With QSGW with the vertex, we obtain for LiScSe₂ [Fd3̄m] a vertex-corrected QSGW band gap of 2.41 eV and a minimum direct band gap from QSGW with vertex corrections of 2.41 eV.
When GeSe (Pnma) is measured, the band gap is 1.08 eV (indirect) and the smallest direct gap is 1.15 eV (single crystal, room-temperature absorption). With QSGW with the vertex, we obtain for alpha-GeSe [Pnma] a vertex-corrected QSGW band gap of 1.09 eV and a minimum direct band gap from QSGW with vertex corrections of 1.48 eV.